| Compound | Symmetry | Case | Method | Remark | Result | measured |
|---|---|---|---|---|---|---|
| NpS₂ | P4/nmm | - | r2SCAN | - | net magnetization 1.26 μB/atom | - |
| Ca₃Cu₂O₄Br₂ | I4/mmm | atomically thin sheet, layer count 1 | r2SCAN+D3(BJ) | - | formation energy per atom -2.16 eV/atom | - |
| Zr₂Si | I4/mmm | (100)-oriented surface, 7.7 Å thick film | r2SCAN | - | electronic DOS in a window of about ±0.2 eV centered on the Fermi energy 1.106 states/eV per atom | - |
| EuCd₂Sb₂ | P3̄m1 | (101̄1)-oriented surface, 10.7 Å thick film | PBEsol+SOC | - | electronic DOS in a window of about ±0.2 eV centered on the Fermi energy 0.903 states/eV per atom; max. atomic spin moment ms 6.592 Bohr magnetons; largest magnitude of the atomic orbital moment μL 0.224 Bohr magnetons | - |
| IrCoGe₄ | P4/mmm | - | r2SCAN+rVV10 | - | volume per atom 15.8 Å^3/atom | - |
| ordered Sb₂Se₁.₅Te₁.₅ | - | atomically thin sheet | PBEsol | doubtful | ionization potential (IP) 5.13 eV | - |
| Fe₃CoAl₄ | P4/mmm | aluminum-site lead (next to 4 Co and 4 Fe), 1 out of 16 | r2SCAN | doubtful: a reported test of magnetic order or of stability may not show what is said of it | net spin magnetization integrated over the cell 7.357 Bohr magnetons | - |
| Fe3B4 | Immm | - | HSE06 | - | net magnetization 0.78 μB/atom | - |
| ordered Ge₀.₈₇₅Si₀.₁₂₅ | P4̄m2 | neutral germanium vacancy (site 3 of 4), in the silicon-rich limit, using a cell of 32 atoms | PET-OMAD-S (machine-learned potential) | - | energy of formation 2.16 eV | - |
| LaPtAuAl₂ | P4/nmm | (100)-oriented surface, 4.4 Å thick film | r2SCAN+SOC | doubtful: it includes the strain energy of another functional's geometry | surface energy per unit area 1.21 J/m² | - |
| HfZrNbS6 | P312 | sheet, 2 layers | r2SCAN+D3(BJ) | - | work function φ 5.47 eV | - |
| Ca₂ZnSi₂O₇ | P4̄2₁m | zinc-site aluminum, 1 out of 4 | OFR2 | doubtful: it includes the strain energy of another functional's geometry | substitutional energy -1.33 eV | - |
| Sc3SiN | - | (100) film, about 9 Å thick (on the ordered crystal's own axes), with Ga for the outermost Sc | r2SCAN | - | electronic DOS in a window of about ±0.2 eV centered on the Fermi energy 0.502 states/eV per atom | - |
| BaOsCoO₆ | P312 | neutral fluorine at an interstitial site, 27-atom supercell | vdW-DF2 | - | net spin magnetization integrated over the cell 1.998 Bohr magnetons; max. atomic spin moment ms 0.572 Bohr magnetons | - |
| TiN | - | titanium-site antimony, 1 out of 27 | r2SCAN | - | length of lattice vector a 4.261 Å; ⟨d⟩ from the doped site to its 6 NNs 2.128 Å; change in cell volume per atom 1.505 % | - |
| Ti₂AlC MAX phase | - | titanium-site bismuth, 1 out of 16 | HSE06 | - | electronic DOS in a window of about ±0.4 eV centered on the Fermi energy 0.286 states/eV per atom | - |
| ZrNi₃Zn₂ | P3̄m1 | zinc-site indium (next to 8 Ni), x_In = 25% | LDA | - | electronic DOS in a window of about ±0.4 eV centered on the Fermi energy 0.627 states/eV per atom | - |
| In₄AlP₃As₂ | Imm2 | neutral phosphorus vacancy (next to 2 Al and 2 In), 30-atom supercell | HISS | doubtful | net spin magnetization integrated over the cell 0.500 Bohr magnetons; max. atomic spin moment ms 0.048 Bohr magnetons | - |
| gamma-GaSe | - | gallium-site hafnium (site 2 of 2), 1 out of 14 | LDA | doubtful: the moment doesn't fit the electron count, so bands are partly filled on this k-mesh | calculated largest gap near EF 0.680 eV; calculated energy gap between occupied and unoccupied states 0.000 eV | undoped GaSe (R3m): band gap 2.0 eV |
| PbAt₂ | R3̄m | atomically thin sheet, 2-layer-thick film | LDA | - | effective mass of electrons 0.18 m_0 | - |
| Hf₃PdNiAuAl₃ | P3 | neutral palladium on the hafnium site, 27-atom supercell | HSE06 | - | electronic DOS in a window of about ±0.4 eV centered on the Fermi energy 0.434 states/eV per atom | - |
| TiMoAlN | P3̄m1 | neutral titanium on the molybdenum site, 32-atom supercell | r2SCAN+SOC | - | electronic DOS in a window of about ±0.4 eV centered on the Fermi energy 0.514 states/eV per atom | - |
| Th₃Sb₄ | I4̄3d | antimony-site germanium, 1 out of 16 | PET-OMat-S (machine-learned potential) | - | substitutional energy 0.53 eV | - |
| SrPd₄In₆ | I4̄2m | (001)-oriented surface, 10.0 Å thick film | HSE06 | - | calculated E_gap 0.00 eV | - |
| ordered In₀.₈Al₀.₂N | I4̄m2 | (100)-oriented surface, 5.1 Å thick film | TASK | doubtful: the cells may differ in a second way, such as a distortion that only some of them made, so their differences needn't come from the stated change | conduction band minimum below the vacuum level 3.71 eV | - |
| La2FeSnO6 | R-3 | (11-20) surface, 8.7 Å film | r2SCAN+rVV10 | not the ground state | max. atomic spin moment ms 3.878 Bohr magnetons | - |
| Hf₂TaIr | P4/mmm | (110)-oriented surface, 6.9 Å thick film | PBEsol | - | surface energy per unit area 2.27 J/m² | - |
| K3B6O10Br | R3m | Na substituting for K, 1 in 6 | r2SCAN | - | substitutional energy 0.45 eV | - |
| AuGaTe₂ | I4̄2d | - | PBEsol | - | volume per atom 29.5 Å^3/atom | - |
| HfTi₂SiO₈ | Imm2 | (100)-oriented surface, 9.6 Å thick film | TM | - | calculated smallest direct gap 1.441 eV | - |
| Ga₄Fe₄N | I4/mmm | - | SevenNet-0 (machine-learned potential) | doubtful: the cell and its end members may not have kept one structure | formation energy referenced to the I4/mmm phases of Fe₈N and Ga₈N -7.543 meV/atom | - |
| Pd₄Au₃Sn₂ | C2/m | (001)-oriented surface, 8.4 Å thick film | HSE06 | doubtful: it includes the strain energy of another functional's geometry | surface energy per unit area 1.21 J/m² | - |